Computed values

With vdW-DF-C09, we obtain for S (space group Pm-3m, #221) (+0.5% uniaxial strain along [111]) (remark: doubtful: the k-mesh, or the interpolation on it, may be too coarse) a cell volume per atom of 17 A^3/atom. In the lab, unstrained S (Fddd) shows a volume of 25.32 Å³/atom (diffraction).

With PBE, we obtain for PbSi (space group Fm-3m, #225) a cell volume per atom of 25 A^3/atom.

With LAK, we obtain for α-quartz GeO2 (space group P3221) a cell volume per atom of 14 A^3/atom. Experiment gives it a volume of 13.54 Å³/atom (298 K, diffraction).

Calculations on ZnSiO3 (space group Imm2, #44) (started as Imm2) with MACE-MPA-0 (machine-learned potential) yield a cell volume per atom of 9 A^3/atom. Experimentally, ZnSiO3 (C2/c) has a volume of 11.05 Å³/atom (diffraction).